Calculated properties

formula, space group, case, theory, remark, result, experimental value
AcCu2Zn9, I41/amd, (111) surface, r²SCAN, -, surface energy 1.4 J/m2, -
NiAs-type NiTe, "P6₃/mmc, No. 194", -, r²SCAN, the magnetic order is undecided, largest atomic moment 0.54 μB; magnetisation 0.00 T; size of the spin polarisation at Fermi level 0.00 %; lead of parallel spins over the best other order -3 meV per magnetic atom, -
TiFe₅, "F4̄3m, No. 216", -, r²SCAN, -, largest atomic moment 3.17 μB; magnetisation 1.77 T; size of the spin polarisation at Fermi level 44 %; lead of parallel spins over the best other order 242 meV per magnetic atom, -
Ta₂N, "P3̄1m, No. 162", (112̄1) facet, r²SCAN, -, adsorption energy of H by r2SCAN -1.30 eV; adsorption energy of OH by r2SCAN -2.225 eV; adsorption energy of H less that of OH by r2SCAN 0.92 eV, -
Sr2Au6Si3, R-3c, -, r²SCAN, -, formation energy -0.5 eV/atom, -
AgCd2GaS4, I-42m, -, DD-RSH-CAM with spin-orbit coupling, -, calculated band gap 2.7 eV, "AgCd2GaS4 (Pmn21): band gap = 2.28 eV (single crystal, 297 K, optical absorption edge)"
Zr₅₄Os₁₇, "Immm, No. 71", (121) facet, r²SCAN, -, surface energy 2.0 J/m2, -
Ca₃PbSe₄, "R3̄m, No. 166", -, an estimate of Ce³⁺'s light (r2SCAN+U ΔSCF and a learned potential's force constants), -, estimated Stokes shift of Ce³⁺ 0.12 eV; estimated width of each of Ce³⁺'s two emission bands at 300 K 136 meV, -
ScHf₂Sb, "I4̄, No. 82", (100) facet, r²SCAN, -, work function 3.4 eV, -
BaLa₇Mg₅Nb₃O₂₄, "P1, No. 1", -, HSE, -, "electronic permittivity 4.27; lowest optical vibration at Γ 56 cm⁻¹; highest vibration at Γ, with the longitudinal shift 790 cm⁻¹", -
Ag₃ScCl₆, "R3̄, No. 148", -, r²SCAN, -, formation energy -1.4 eV/atom, -
Y₂Cu₂Zn, "Immm, No. 71", (001) facet, r²SCAN, -, adsorption energy of whole H2O in r2SCAN -1.00 eV, -